Simulation summary

* MgCu2-type V₂Zr: PBEsol bulk modulus 152 GPa; vs experiment: bulk modulus = 135.1 GPa (resonant ultrasound spectroscopy)
* VWC₂ in P6̄m2, #187: r2SCAN phonon-limited resistivity at 300 K 68 μΩ cm
* Sn in Fm3̄m, #225: revPBE density of states within about 0.2 eV of the Fermi level 0.530 states/eV per atom, mean Fermi velocity 15.10 10⁵ m/s
* VMoN₂ in P6̄m2, #187: r2SCAN density of states within about 0.2 eV of the Fermi level 0.416 states/eV per atom, mean Fermi velocity 3.648 10⁵ m/s, Drude plasma energy (mean over directions) 4.313 eV, Drude plasma energy (in the basal plane) 5.208 eV, Drude plasma energy (along c) 1.241 eV, resistivity times mean free path, ρλ (mean over directions) 11.75 10⁻¹⁶ Ω m²
* IrRhAl2 in P4/mmm, 1 + 1 superlattice: RPBE formation energy -1.0 eV per atom
* AlCuIrRu in P4mm, #99: PBEsol theoretical band gap 0.0 eV
* hexagonal close-packed Y, +0.5% biaxial strain parallel to (0001): PBE density of states within about 0.2 eV of the Fermi level 1.927 states/eV per atom, mean Fermi velocity 2.638 10⁵ m/s
* cubic Laves phase Rh₂La: PBEsol phonon-limited resistivity at 300 K 28 μΩ cm